Calculated properties

| Formula | Symmetry | System | Functional | Remark | Result | experiment |
|---|---|---|---|---|---|---|
| Na6NI3 | Fm-3m | - | PBEsol | - | E_f -0.74 eV/atom | - |
| SrCaRu2O6 | #121 | - | PBEsol | - | average DOS within approximately ±0.2 eV of the Fermi level 0.584 states/eV per atom; spin polarisation near the Fermi level -25.69 %; largest on-site spin moment 1.144 Bohr magnetons | - |
| RuNiCu | #156 | - | SevenNet-0 (machine-learned potential) | - | K0 163 GPa | - |
| Ti4Nb2C3N3 | #6 | -0.8% (001) biaxial strain | r²SCAN | - | calculated VBM–CBM gap 0.00 eV | - |
| HfSiO4 | #65 | - | PBE | - | calculated smallest direct gap 1.868 eV | - |
| Re2MoO9 | #139 | ordered I4/mmm structure with 56% unlike-atom pairs | revPBE+U | doubtful: it includes the strain energy of another functional's geometry | energy relative to the P4/mmm ordering -2.136 meV atom⁻¹ | - |
| BaCd3Te4 | Pm-3m | - | WC | - | calculated VBM–CBM gap 0.00 eV | - |
| TiReS2Se2 | #187 | - | PBE+D3(BJ) | - | E_f -0.74 eV/atom | - |
| SnI2 | - | atomically thin sheet | CHGNet 0.3.0 (machine-learned potential) | without LO-TO splitting | highest optical phonon frequency at Γ 81 1/cm | - |
| Cd6S5Se | P3m1 | +0.8% biaxial strain in the (10-10) plane | MACE-MPA-0 (machine-learned potential) | - | E_strain 0.729 meV atom⁻¹; mean in-plane normal stress in the tension-positive convention 0.543 GPa | - |
| BaSrGa8 | #12 | +2% strain along [100], no Poisson relaxation | PBE | - | average DOS within approximately ±0.2 eV of the Fermi level 0.249 states/eV per atom; E_strain 2.008 meV atom⁻¹; uniaxial stress σ (positive in tension) 1.461 GPa | - |
| BaLaGaO4 | #107 | under uniaxial strain of +1.5% in the [001] direction | PBE | - | mean atomic volume 14.7 A^3/atom | unstrained BaLaGaO4 (P212121): volume 15.42 Å³/atom (diffraction) |
| Zn2As2O7 | #12 | +1.5% (100) biaxial strain | PBE | - | calculated smallest direct gap 1.980 eV | - |
| Zn5Se2Te3 | #160 | -3.6% (0001) biaxial strain | PBEsol | - | out-of-plane strain normal to (0001) 2.408 % | - |
| GaAl3B2P6 | #8 | -3% (100) biaxial strain | PET-MAD-S 1.6 (machine-learned potential) | - | mean atomic volume 16.6 A^3/atom | - |
| MnBiGaTe4 | - | atomically thin sheet | RPBE | - | calculated VBM–CBM gap 0.00 eV | - |
| SnGeS2 | - | atomically thin sheet | rev-vdW-DF2 | - | average nearest-neighbor distance 2.500 Å; vertical height h between the lowest and highest atoms 8.264 Å; a 3.862 Å; cell parameter along the b axis 4.315 Å; avg. NN distance at the S site (3 neighbors) 2.573 Å | - |
| Be2InN2Cl | #187 | lattice fixed to that of Be2YN2Cl | PBE | doubtful | hole effective mass (harmonic mean over directions) 0.922 mₑ | - |
| Ti6BSi2 | #189 | - | PBE | - | mean atomic volume 14.7 A^3/atom | volume 14.86 Å³/atom (diffraction) |
| RbLaCuO3 | #44 | - | PW91 | - | mean atomic volume 16.0 A^3/atom | - |
| Co4GeSi3 | P21 | - | PBEsol | - | a 4.428 Å; cell parameter along the b axis 4.431 Å; length of lattice vector c 8.883 Å; crystallographic density Dx 7.482 g/cm^3; average nearest-neighbor distance 2.306 Å; conventional unit-cell parameter β 90.24 deg | - |
| Cu2GaAlO4 | #164 | +1% (0001) biaxial strain | WC | - | calculated smallest direct gap 1.852 eV | - |
| LiZnPS4 | #82 | - | r²SCAN | - | mean atomic volume 21.4 A^3/atom | volume 20.96 Å³/atom (diffraction) |
| LaRh3Ga2 | #191 | +1% (0001) biaxial strain | PBEsol | - | a 5.628 Å; length of lattice vector c 3.785 Å; crystallographic density Dx 9.388 g/cm^3; average nearest-neighbor distance 2.620 Å; min. Ga–1NN distance 2.494 Å; longest Ga bond length in the first coordination shell 2.494 Å | - |
| HgZnTe2 | #160 | - | PBE+D4 | without LO-TO splitting | highest optical phonon frequency at Γ 184 1/cm | - |
| Na2HgFeF7 | #46 | - | PBE+U | - | net magnetization 0.00 μ_B/atom | - |
| Pb4Hg4S7Se | #8 | lattice fixed to that of Pb4Cd4S7Se | LDA | doubtful | hole effective mass (harmonic mean over directions) 0.463 mₑ | - |
| Mn6AuInC2 | #123 | - | MACE-MPA-0 (machine-learned potential) | - | minimum optical phonon frequency ω_min at the Γ point (imaginary modes negative) 87.59 1/cm | - |
| CuGeO2 | P4/nmm | - | rVV10 | - | average DOS within approximately ±0.2 eV of the Fermi level 0.269 states/eV per atom | - |
| B20 RuSi | - | - | PBE | - | minimum optical phonon frequency ω_min at the Γ point (imaginary modes negative) 160.1 1/cm | - |
| Sc3AlN4 | #166 | - | PBE | doubtful: it includes the strain energy of another functional's geometry | E_f -1.94 eV/atom | - |
| V9Ag3O16 | #115 | - | r²SCAN | - | net magnetization 0.57 μ_B/atom | - |